Crystal & Space group & Case & experimental value & Method & Remark & Result \\
\hline
CsNa₂Bi & Fm3̄m & - & - & PBEsol+D3 & - & frequency of the lowest Γ-point optical mode (negative values denote imaginary frequencies) 53.65 cm-1 \\
CsPbSb & P6₃mc & - & - & MACE-MPA-0 (machine-learned potential) & - & Hill shear modulus 8.90 GPa; Young's modulus E in the Hill approximation 23.01 GPa; c11 30.50 GPa; c12 12.42 GPa; c13 13.48 GPa; c33 26.74 GPa \\
Ge₃SSe₂Te₃ & P3m1 & - & - & rev-vdW-DF2 & - & atomic volume 24.5 Å3/atom \\
Ge3Sn4 & C2/m & - & - & DFT-r2SCAN & - & E − E(P3̄m1) 16.65 meV per atom \\
RuCo₃Ni₄Ge₄ & P3m1 & - & - & DFT-r2SCAN & - & magnetic moment per atom 0.30 μ_B/atom \\
MgPd₃ & P6₃/mmc & - & - & TASK & - & D(E) averaged from about 0.2 eV below to about 0.2 eV above E_F 0.893 states/eV per atom \\
CeSF & P63/mmc & - & - & HSE12 & - & magnetic moment per atom 0.33 μ_B/atom \\
TiCr2AlC2 & P63/mmc & +1.12% shear strain between [11-20] and [0001] & - & PET-OMat-S (machine-learned potential) & - & total energy per atom referenced to zero strain 0.542 meV per atom; stress in shear 1.418 GPa \\
ordered MnAl₁.₅Ga₁.₅ & Cmm2 & - & - & PET-OMat-S (machine-learned potential) & - & bulk modulus 105 GPa \\
Mn2Pd8Ga & C2/m & - & - & DFT-PBEsol & not the ground state & heat of formation -0.27 eV atom⁻¹ \\
Ru₅Pt₄ & I4/mmm & +3% uniaxial deformation along [110], cell otherwise fixed & - & PBEsol+DMFT & - & largest persistent d-electron local moment in the paramagnet 0.172 μB; largest instantaneous d-electron local moment 1.610 μB; mass enhancement m*/m 1.184 \\
SrFeAlSe₄ & P4/nbm & at p = 3 GPa & - & DFT-HSE06 & - & maximum local spin moment 3.827 μB \\
Ca₂HfSe₄ & I4/mmm & - & - & DFT-HSE06 & - & atomic volume 27.8 Å3/atom \\
NbRu₅PtAl₅ & I4̄m2 & - & - & SevenNet-l3i5 (machine-learned potential) & - & frequency of the lowest Γ-point optical mode (negative values denote imaginary frequencies) 73.64 cm-1 \\
C6H9BrN2S2 & C2/c & - & volume = 11.80 Å³/atom (291 K, diffraction) & r2SCAN+D3(BJ) & - & atomic volume 11.3 Å3/atom \\
CuFeBr₂I₂ & P1 & +2% isotropic strain within the (010) plane & - & DFT-HSE06 & - & longest Br–neighbour distance in the first coordination sphere 2.507 Å; strain component in the direction normal to (010) -0.920 % \\
VMn₃ & Pm3̄m & - & - & DFT-r2SCAN & - & volumetric mass density 8.023 g/cm3; average nearest-neighbor distance ⟨d_NN⟩ 2.509 Å; unit-cell parameter a 3.548 Å; Mn-site bond length averaged over the 12 nearest neighbours 2.509 Å \\
RbCuSe & P6₃/mmc & - & - & DFT-PBEsol & - & c33 53.56 GPa; c44 17.18 GPa; median photon energy hν for optical transitions 3.339 eV; Poisson's ratio (Voigt–Reuss–Hill average) 0.252; aggregate compressional wave velocity V_P 3.792 km/s; transverse sound velocity v_t of the polycrystalline aggregate 2.185 km/s \\
Zr₂TiGe₂ & P4/mbm & - & - & DFT-r2SCAN & - & volumetric mass density 6.757 g/cm3; average nearest-neighbor distance ⟨d_NN⟩ 2.673 Å; unit-cell parameter a 6.973 Å; lattice constant c 3.796 Å; Ge-site bond length averaged over the 9 nearest neighbours 2.767 Å \\
YAlN₂ & C2/m & - & - & SevenNet-l3i5+D3(BJ) (machine-learned potential) & - & heat of formation -1.42 eV atom⁻¹ \\
Au3AgIn3Sb2 & I-4m2 & - & - & DFT-HSE06 & - & calculated energy band gap 0.00 eV \\
Sr2Ca2SbBiSe & I4mm & - & - & DFT-r2SCAN & - & hole effective mass m_h* harmonically averaged over directions 0.347 m_e \\
cubic TiS₂ & - & -2.4% uniaxial deformation along [001], cell otherwise fixed & - & WC & - & total energy per atom referenced to zero strain 2.905 meV per atom; uniaxial tensile stress (negative in compression) -2.182 GPa \\
NiSbSn & R3̄m & -1.5% isotropic strain within the (0001) plane & - & PET-OMAD-S (machine-learned potential) & - & atomic volume 20.4 Å3/atom \\